Calculated properties

Formula; Space group; Case; observed; Functional; Theoretical band gap [eV]
HfTa2Ge2Si4; C222; (001) surface, 6.7 Å film; -; WC; 0.00
CdZn3O4; P3m1; (11-20) surface, 8.2 Å film; CdZn3O4 (alloy, P63mc): band gap 2.46 eV (film, near-band-edge luminescence); PBE+D3; 1.00
rock salt LiCl; -; -; band gap 9.4 eV (rock salt, mostly low-temperature values); GW (G0W0@PBEsol); 9.05
ZnK4As2; No. 166; -; -; PBE0@PBE; 1.92